KBa2BiO (space group P4/mmm), on the lattice of KBa2SbO | HSE | computed energy band gap 0.72 eV
Hf3RuN4 (space group Cmmm) | r²SCAN | average volume per atom 11.5 Å3/atom
CuGaSeS (space group I2₁2₁2₁) | HSE | maximum zone-centre vibrational frequency of the computational cell 340.6 cm-1
InB₄NAs₄ (space group R3m) | vdW-DF | average electron effective mass 0.23 mₑ
Ta2NbSi2C5 (space group P3m1) | r2SCAN+SOC | formation enthalpy -0.08 eV/atom
Al₂In₂PAsSb₂ (space group Fmm2), uniaxial [100] strain of -1% | GGA-PBEsol (remark: without LO-TO splitting) | top zone-centre optical mode 369 cm-1
ZrP₂O₆F₂ (space group P3̄m1), biaxial ε_∥ = +3%, (0001) plane | HSE06+D3(BJ) | average volume per atom 13.6 Å3/atom
LiCu₂SbS₄ (space group I4̄) | GGA-PBEsol | average volume per atom 19.5 Å3/atom
Hf₂Pt₃ (space group I4/mmm) | HSE | formation enthalpy -1.27 eV/atom
RuCo₃Al₄ (space group P4/mmm) | HSE | average DOS within approximately ±0.2 eV of the Fermi level 0.190 states/eV per atom
HfRhCuZn (space group I4̄m2) | SCAN | formation enthalpy -0.51 eV/atom
SrGe₅Te₆ (space group C2/m) | GGA-PBEsol (remark: without LO-TO splitting) | top zone-centre optical mode 159 cm-1
RuPtAl2 (space group P4/mmm) | PBEsol+DMFT | largest long-lived d-shell local moment in the paramagnetic state 0.000 Bohr magnetons | maximum equal-time d-shell moment 1.361 Bohr magnetons | ratio of the quasiparticle effective mass to the band mass 1.064
MnFe₂Ni₃ (space group P4/mmm) | MS1 (remark: doubtful: it includes the strain energy of another functional's geometry) | formation enthalpy -0.06 eV/atom
BaRaCaSeO6 (space group F-43m) | GGA-PBEsol (remark: doubtful) | directionally averaged hole effective mass (harmonic mean) 1.841 mₑ
Ca₂Al₂Se₅ (space group Ima2) | MS-B86bl | average electron effective mass 0.40 mₑ
BaLaCuO₄ (space group I4mm), biaxial ε_∥ = +2%, (001) plane | PBEsol+DMFT | largest long-lived d-shell local moment in the paramagnetic state 0.157 Bohr magnetons | maximum equal-time d-shell moment 0.938 Bohr magnetons | ratio of the quasiparticle effective mass to the band mass 1.368
Pb₃Ga₃Ge₂SbO₁₄ (space group P321) | rVV10 (remark: doubtful: it includes the strain energy of another functional's geometry) | formation enthalpy -1.72 eV/atom
orthorhombic PtSi (space group Pnma), [010]–[100] shear strain: +6.75% | r2SCAN+SOC | average DOS within approximately ±0.2 eV of the Fermi level 0.241 states/eV per atom | E_strained − E_unstrained 10.99 meV per atom | σ_shear 3.321 GPa
Ti₃TaIn₂C₂ (space group P3m1) | PET-MAD-S 1.6 (machine-learned potential) | formation enthalpy -0.76 eV/atom
Zr₃TiBi₂P₂ (space group P3m1) | SevenNet-l3i5 (machine-learned potential) (remark: without LO-TO splitting) | top zone-centre optical mode 380 cm-1
ordered Mg₀.₅Zn₀.₅O (space group P6̄m2), uniaxial [11̄00] strain of +0.8% | HSE | computed energy band gap 2.94 eV; vs lab value: Mg0.5Zn0.5O (alloy): band gap 4.5 eV (film)
Cu₃N (space group Pm3̄m) | GGA-PBEsol | average volume per atom 13.6 Å3/atom; vs lab value: volume 13.87 Å³/atom (diffraction)
Ca2ScNbO6 (space group Fm-3m) | HSE | computed minimum direct band gap 4.342 eV